BiPb (C2/m)
functional: GGA-PBE
atomic volume: 35.0 Å³/atom

Al$_{2}$Ga$_{2}$P$_{3}$As (Amm2), +2.4% [010] uniaxial strain
functional: PBEsol+D3
atomic volume: 21.1 Å³/atom

VTiGe$_{2}$Si$_{2}$ (F222), +1.6% [100] uniaxial strain
functional: PET-OMAD-S (machine-learned potential)
atomic volume: 14.1 Å³/atom

HgZn2PBi (P4mm)
functional: LDA
atomic volume: 23.1 Å³/atom

RhAl$_{2}$ (P4/mmm)
functional: GGA-PBE
atomic volume: 17.0 Å³/atom

Ir$_{6}$ZrCaSi$_{4}$ (P6/mmm), 6 GPa
functional: GGA-PBE
atomic volume: 15.8 Å³/atom

V$_{3}$NiCaO$_{8}$ (R-3m)
functional: PBE+U
atomic volume: 13.3 Å³/atom

cinnabar HgTe, 1 GPa
functional: MACE-MPA-0 (machine-learned potential)
atomic volume: 32.0 Å³/atom
experiment: HgTe (F-43m) at ambient pressure: volume = 34.01 Å³/atom (diffraction)

SnTiSr$_{2}$O$_{6}$ (P4/mmm)
functional: CHGNet 0.3.0+D3(BJ) (machine-learned potential)
atomic volume: 12.8 Å³/atom

MoTiS$_{4}$ (P2/m), (001)-plane biaxial strain: +1%
functional: LDA
atomic volume: 17.6 Å³/atom

Al$_{2}$GaScO$_{6}$ (Pm)
functional: GGA-PBEsol
atomic volume: 10.4 Å³/atom

AlLuO$_{3}$ (R-3)
functional: SevenNet-0 (machine-learned potential)
atomic volume: 11.0 Å³/atom

beta-MgCl2 (P-3m1)
functional: LDA
atomic volume: 20.9 Å³/atom
experiment: volume = 22.68 Å³/atom (diffraction)

YbCa (Pmmn), -2.25% [100] uniaxial strain
functional: PET-OMat-S (machine-learned potential)
remark: doubtful: it relaxed to a cell whose proportions differ from the given one's by over 8%
atomic volume: 34.6 Å³/atom

chalcopyrite GaAgSe$_{2}$
functional: GGA-PBE
atomic volume: 25.8 Å³/atom
experiment: volume = 24.26 Å³/atom (diffraction)

GeBi4Te7 (P-3m1)
functional: rev-vdW-DF2
atomic volume: 33.3 Å³/atom